## Cu2MnRh5 (I4/mmm)
GGA-PBEsol results
density of states within about 0.2 eV of the Fermi level: 0.969 states/eV per atom
spin polarisation near the Fermi level: 24.59 %
largest spin moment on one atom: 2.377 μB

## Al6MoNb (P4/mmm), uniaxially strained by -3% along [001]
rVV10 results
density of states within about 0.2 eV of the Fermi level: 0.513 states/eV per atom
energy relative to the unstrained cell: 10.37 meV/atom
uniaxial stress, positive in tension: -7.220 GPa

## Cu2GaGe3Sr2 (Amm2)
HISS results
density of states within about 0.2 eV of the Fermi level: 0.327 states/eV per atom

## FeS3U (Cmcm), uniaxially strained by +1.6% along [001]
GGA-PBEsol results
density of states within about 0.2 eV of the Fermi level: 1.377 states/eV per atom
spin polarisation near the Fermi level: 88.40 %
largest spin moment on one atom: 1.648 μB
energy relative to the unstrained cell: 1.616 meV/atom
uniaxial stress, positive in tension: 1.830 GPa

## YMnFeGe2 (I-4m2), +0.75% biaxial strain in the (001) plane
GGA-PBEsol results
density of states within about 0.2 eV of the Fermi level: 0.464 states/eV per atom
spin polarisation near the Fermi level: -10.44 %
largest spin moment on one atom: 2.363 μB
magnetocrystalline anisotropy (positive for an easy axis): 0.088 meV/atom
magnetocrystalline anisotropy per volume (positive for an easy axis): 0.880 MJ/m³
orbital moment of the most magnetic element: 0.024 μB

## LaPt2Si2 (I4/mmm)
GGA-PBEsol results
density of states within about 0.2 eV of the Fermi level: 0.620 states/eV per atom

## Ni (Fm-3m), -0.75% uniaxial strain along [111]
BLYP results
density of states within about 0.2 eV of the Fermi level: 1.671 states/eV per atom
mean Fermi velocity: 2.787 10⁵ m/s
spin polarisation near the Fermi level: -80.38 %
largest spin moment on one atom: 0.618 μB
experiment: unstrained Ni (Fm-3m): ordered moment 0.6 μB (for Ni, reduced to saturation at 0 K)

## LuRuZn4 (F-43m)
HSE06 results
remark: doubtful: the average over energy may be far from the value at the Fermi level itself, and can even change the other way
density of states within about 0.2 eV of the Fermi level: 0.369 states/eV per atom

## Pt3Sb4Sr2Zr (P-4m2), biaxial ε∥ = +1.2%, (001) plane
TM results
density of states within about 0.2 eV of the Fermi level: 0.439 states/eV per atom
energy relative to the unstrained cell: 2.011 meV/atom
mean in-plane stress, positive in tension: 1.149 GPa

## BaNiGe3 (I4mm)
r²SCAN results
density of states within about 0.2 eV of the Fermi level: 0.359 states/eV per atom

## AlGePtY (Cmcm)
GGA-PBEsol results
density of states within about 0.2 eV of the Fermi level: 0.505 states/eV per atom

## TaMn2Ga (P4/mmm)
LDA results
density of states within about 0.2 eV of the Fermi level: 0.768 states/eV per atom
mean Fermi velocity: 2.441 10⁵ m/s
spin polarisation near the Fermi level: -60.99 %
largest spin moment on one atom: 1.008 μB
magnetocrystalline anisotropy (positive for an easy axis): 0.228 meV/atom
magnetocrystalline anisotropy per volume (positive for an easy axis): 2.878 MJ/m³

## CoNi7 (Fm-3m), -1.5% biaxial strain in the (001) plane, other dimensions held
MVS results
density of states within about 0.2 eV of the Fermi level: 1.351 states/eV per atom
spin polarisation near the Fermi level: -83.86 %
largest spin moment on one atom: 1.917 μB

## Ag2BaCu2EuGe4 (C222), uniaxially strained by -1% along [001]
GGA-PBEsol results
density of states within about 0.2 eV of the Fermi level: 0.747 states/eV per atom
spin polarisation near the Fermi level: 55.40 %
largest spin moment on one atom: 6.741 μB
energy relative to the unstrained cell: 0.457 meV/atom
uniaxial stress, positive in tension: -0.774 GPa

## Co3Ir2 (I4/mmm)
r²SCAN results
remark: doubtful
density of states within about 0.2 eV of the Fermi level: 1.204 states/eV per atom
spin polarisation near the Fermi level: -10.07 %
largest spin moment on one atom: 1.807 μB

## WMo2Pt (Amm2)
r²SCAN results
density of states within about 0.2 eV of the Fermi level: 0.767 states/eV per atom

## MnMoNi2 (I4/mmm)
OFR2 results
remark: doubtful
density of states within about 0.2 eV of the Fermi level: 0.757 states/eV per atom
mean Fermi velocity: 3.132 10⁵ m/s
spin polarisation near the Fermi level: -20.49 %
largest spin moment on one atom: 2.545 μB

## VNiSi3 (Cmmm)
HSE06 results
density of states within about 0.2 eV of the Fermi level: 0.250 states/eV per atom
spin polarisation near the Fermi level: 12.24 %
largest spin moment on one atom: 2.214 μB

## BiIn3Te4 (I4/mmm)
HSE06 results
remark: doubtful
density of states within about 0.2 eV of the Fermi level: 0.360 states/eV per atom

## As4In5Sb (R-3m)
MS-B86bl results
density of states within about 0.2 eV of the Fermi level: 0.540 states/eV per atom

## PuTe (Pm-3m)
LDA results
density of states within about 0.2 eV of the Fermi level: 2.709 states/eV per atom
mean Fermi velocity: 1.023 10⁵ m/s
spin polarisation near the Fermi level: 89.16 %
shear modulus (Hill average): 40.99 GPa
Young's modulus (Hill average): 104.4 GPa
elastic constant C11: 124.5 GPa

## NiPtZn7 (Fmm2), lattice parameters set to PtZn7Ag values
HSE06 results
density of states within about 0.2 eV of the Fermi level: 0.271 states/eV per atom

## LiRhSi2 (P21/m), on the lattice of MgRhSi2
HSE06 results
density of states within about 0.2 eV of the Fermi level: 0.260 states/eV per atom

## CuInNi2 (P4/mmm)
GGA-PBEsol results
density of states within about 0.2 eV of the Fermi level: 0.342 states/eV per atom
shear modulus (Hill average): 70.84 GPa
Young's modulus (Hill average): 185.8 GPa
elastic constant C11: 229.8 GPa
elastic constant C12: 121.1 GPa
elastic constant C13: 140.7 GPa

## rhombohedral O3V2, uniaxially strained by +3% along [11-20]
TM results
density of states within about 0.2 eV of the Fermi level: 0.545 states/eV per atom
spin polarisation near the Fermi level: 96.45 %
largest spin moment on one atom: 1.862 μB
experiment: unstrained O3V2 (R-3c): ordered moment 1.2 μB (for V)

## Al3Co2 (P-3m1), biaxial ε∥ = +2%, (11-20) plane
LDA (VWN) results
density of states within about 0.2 eV of the Fermi level: 0.808 states/eV per atom

## Ga4Mn3 (Immm)
r²SCAN results
density of states within about 0.2 eV of the Fermi level: 0.370 states/eV per atom
spin polarisation near the Fermi level: -14.51 %
largest spin moment on one atom: 3.564 μB

## CoHf6Te2 (P-62m), lattice parameters set to Hf6CoSe2 values
LDA results
density of states within about 0.2 eV of the Fermi level: 0.487 states/eV per atom

## Ca5Au4Mg (P4/mmm), +2.4% uniaxial strain along [001]
PBEsol+SOC results
density of states within about 0.2 eV of the Fermi level: 0.569 states/eV per atom

## BaCuTe2 (P4/nmm)
MS2 results
density of states within about 0.2 eV of the Fermi level: 0.222 states/eV per atom

## La3MgRu (Pm-3m), biaxial ε∥ = +0.5%, (001) plane
HSE06 results
density of states within about 0.2 eV of the Fermi level: 0.599 states/eV per atom

## Al3Mn4 (I4/mmm)
GGA-PBEsol results
density of states within about 0.2 eV of the Fermi level: 0.745 states/eV per atom